Ca2Pt2Zn in Immm, orthorhombic by PET-OMat-S (machine-learned potential) -> volume per atom 21.5 Å^3/atom
tetragonal rutile tin(IV) oxide by DFT-PBEsol -> volume per atom 12.2 Å^3/atom; vs experiment: volume = 11.91 Å³/atom (diffraction)
Hg2GeTe4 in I-4 by GAM -> volume per atom 37.5 Å^3/atom
Zn5S2SeTe2 in Cm by DFT-PBEsol -> volume per atom 23.1 Å^3/atom
WMoAuAl5 in Pmm2, orthorhombic by DFT (LDA) -> volume per atom 14.7 Å^3/atom
Co2NiSn in P4/mmm, tetragonal by DFT-r2SCAN (remark: doubtful: it relaxed to a cell whose proportions differ from the given one's by over 8%) -> volume per atom 13.0 Å^3/atom
MgCd2Te3 in Cc, +1% uniaxial strain along [010] by DFT-HSE06 -> volume per atom 34.9 Å^3/atom
K2CAs2 in I4/mmm, tetragonal by DFT-PBEsol -> volume per atom 37.7 Å^3/atom
MoCrIr6 in P4/mmm, tetragonal, uniaxial strain ε = -3% along [100] by PET-OMat-S (machine-learned potential) -> volume per atom 14.1 Å^3/atom
Sr2Ca2Sb2Te in I4/mmm, tetragonal by DFT-HSE06 -> volume per atom 38.9 Å^3/atom
Sc2Pd2Pb in P4/mbm, tetragonal by DFT-r2SCAN -> volume per atom 19.5 Å^3/atom
Y4TiP5 in I4/m, tetragonal by DFT-r2SCAN -> volume per atom 21.3 Å^3/atom
Co4Al3Si in P4/mmm, tetragonal, at p = 5 GPa by PET-OMat-S (machine-learned potential) -> volume per atom 11.1 Å^3/atom
VNb5Sn2 in P-4m2, tetragonal by PET-OMat-S (machine-learned potential) -> volume per atom 18.4 Å^3/atom
ScHfN in P-6m2, hexagonal, at p = 5 GPa by DFT-r2SCAN -> volume per atom 14.9 Å^3/atom
KNa2Pb2Cl8 in P-1, triclinic by PET-MAD-S 1.6 (machine-learned potential) -> volume per atom 30.7 Å^3/atom